Simulation summary

formula  space group  case  measured  method  result
antifluorite potassium selenide  Fm-3m  -  -  GGA-PBEsol  Poisson's ratio (Voigt–Reuss–Hill average) 0.288; speed of sound (longitudinal, polycrystalline) 3.513 km s⁻¹; polycrystalline transverse sound velocity 1.918 km s⁻¹; Debye temperature ΘD from the average sound velocity 191.8 K
B2 RuAl  Pm-3m  -  -  SCAN  D(E) averaged from about 0.4 eV below to about 0.4 eV above EF 0.712 states/eV per atom
trigonal AgAl  P3m1  -  AgAl (R-3m): volume = 17.18 Å³/atom (diffraction)  GGA-PBE  average volume per atom 17.2 Å³ per atom
LiAg  Pm-3m  on the lattice of MgAg  -  GGA-PBEsol  D(E) averaged from about 0.2 eV below to about 0.2 eV above EF 0.296 states/eV per atom; direction-averaged Drude plasma frequency 6.913 eV; ρ0λ averaged over transport directions 11.20 10⁻¹⁶ Ω m²